{"compound": "W3VS7Te", "space_group": "P3m1", "system": "no spin", "method": "rev-vdW-DF2", "a [Å]": 3.208, "c-axis lattice parameter [Å]": 25.08, "ρ [g cm⁻³]": 7.089, "average nearest-neighbor distance [Å]": 2.426}
{"compound": "hexagonal SnTi2", "space_group": "No. 194", "system": "(10-10) plane strained biaxially by -2.4%", "method": "PBEsol", "volume per atom [Å³ per atom]": 17.2, "measured": "unstrained SnTi2 (P63/mmc): volume 17.81 Å³/atom (diffraction)"}
{"compound": "Mo3PtB4", "space_group": "Pmmm", "system": "+1.5% uniaxial strain along [100]", "method": "optB88-vdW", "reflectivity R(λ = 589 nm) [%]": 61.85, "real refractive index (589 nm)": 3.269, "imaginary part of the refractive index at 589 nm": 4.007, "real refractive index (193 nm)": 1.936, "imaginary part of the refractive index at 193 nm": 2.304}
{"compound": "trigonal Bi2Pb2KRb", "space_group": "No. 156", "method": "PET-MAD-S 1.6 (machine-learned potential)", "single-crystal elastic constant C44 [GPa]": 13.36, "νH": 0.264, "polycrystalline longitudinal sound velocity [km s⁻¹]": 2.203, "polycrystalline shear wave velocity [km s⁻¹]": 1.248, "Debye temperature from elastic constants [K]": 119.5}
{"compound": "trigonal Cu5Ag", "space_group": "No. 164", "method": "WC", "mean density of states in a window of roughly ±0.2 eV centred on EF [states/eV per atom]": 0.287}
{"compound": "monoclinic PbSnRh6", "space_group": "No. 8", "method": "PET-OMAD-S (machine-learned potential)", "G_VRH [GPa]": 87.86, "Young's modulus (Voigt–Reuss–Hill average) [GPa]": 233.7, "maximum zone-centre vibrational frequency of the computational cell [cm^-1]": 220.8, "total-energy difference E − E(ordered Cmmm) [meV/atom]": -2.742, "νH": 0.330, "polycrystalline longitudinal sound velocity [km s⁻¹]": 5.173}
{"compound": "trigonal ZrP2O6F2", "space_group": "No. 164", "method": "rev-vdW-DF2", "formation energy from the elements [eV atom⁻¹]": -2.85}
{"compound": "tetragonal AgPt6Sc", "space_group": "No. 123", "system": "(001) plane strained biaxially by +1.6%", "method": "r²SCAN+SOC", "mean density of states in a window of roughly ±0.2 eV centred on EF [states/eV per atom]": 0.958, "energy relative to the unstrained structure [meV/atom]": 6.190, "average in-plane normal stress (+ tensile, − compressive) [GPa]": 3.736}
{"compound": "chalcopyrite cadmium tin diarsenide", "method": "mTASK", "calculated minimum direct energy gap [eV]": 0.416, "measured": "band gap 0.26 eV (chalcopyrite, 0 K)"}
{"compound": "orthorhombic Ga5NiMoTi", "space_group": "No. 25", "method": "PET-OMat-S (machine-learned potential)", "bulk modulus B [GPa]": 120}
{"compound": "orthorhombic ZrAg2Rb2Se4", "space_group": "No. 21", "method": "PBEsol", "average electron effective mass [m_e]": 0.32}
{"compound": "Sr2MnGe2OS6", "space_group": "P-421m", "system": "no spin", "method": "r2SCAN", "total energy relative to the ferromagnetically initialized calculation [meV per Mn atom]": 3162}
{"compound": "rhombohedral CuAg3Br8", "space_group": "No. 166", "method": "GFN1-xTB (tight binding)", "volume per atom [Å³ per atom]": 25.6}
{"compound": "Ag2PbSiO4", "space_group": "I-4", "system": "at 12 GPa", "method": "PBE0", "calculated minimum direct energy gap [eV]": 3.263}
{"compound": "Mg2Cu3SbO6", "space_group": "R-3c", "system": "-1.6% biaxial strain in the (10-10) plane", "method": "r2SCAN", "volume per atom [Å³ per atom]": 11.6}
{"compound": "tetragonal Sn2NbTiAs2", "space_group": "No. 99", "method": "BEEF-vdW", "mean density of states in a window of roughly ±0.2 eV centred on EF [states/eV per atom]": 0.372}
{"compound": "orthorhombic Sn3Mg4", "space_group": "No. 71", "system": "under 1 GPa pressure", "method": "HISS", "calculated bandgap [eV]": 0.00}
{"compound": "Si2GeSn", "space_group": "P2/m", "system": "+1.5% biaxial strain in the (010) plane", "method": "PBEsol", "energy relative to the unstrained structure [meV/atom]": 4.429, "average in-plane normal stress (+ tensile, − compressive) [GPa]": 1.990}
{"compound": "YScCu2O4", "space_group": "P-3m1", "method": "HSE06", "calculated minimum direct energy gap [eV]": 3.989}
{"compound": "rhombohedral Ag6AsPO8", "space_group": "No. 146", "system": "(10-10) plane strained biaxially by -3%", "method": "LC-ωPBE", "remark": "doubtful: the cells may differ in a second way, such as a distortion that only some of them made, so their differences needn't come from the stated change", "calculated minimum direct energy gap [eV]": 7.155}
{"compound": "C32H30O8S2", "space_group": "P-1", "method": "HISS", "remark": "doubtful: the k-points may have missed a band edge, or a crossing of bands", "average electron effective mass [m_e]": 3.70}
{"compound": "tetragonal Ti2Si", "space_group": "No. 140", "method": "HSE06", "calculated bandgap [eV]": 0.00}
{"compound": "orthorhombic Pd5SrGe2", "space_group": "No. 71", "system": "(001)-plane biaxial strain: +3.6%, cell clamped out of plane", "method": "PBEsol", "mean density of states in a window of roughly ±0.2 eV centred on EF [states/eV per atom]": 0.443, "energy relative to the unstrained structure [meV/atom]": 35.53, "average in-plane normal stress (+ tensile, − compressive) [GPa]": 8.371}
{"compound": "Ta2NbW5", "space_group": "Fmmm", "method": "HSE12s+SOC", "calculated bandgap [eV]": 0.00}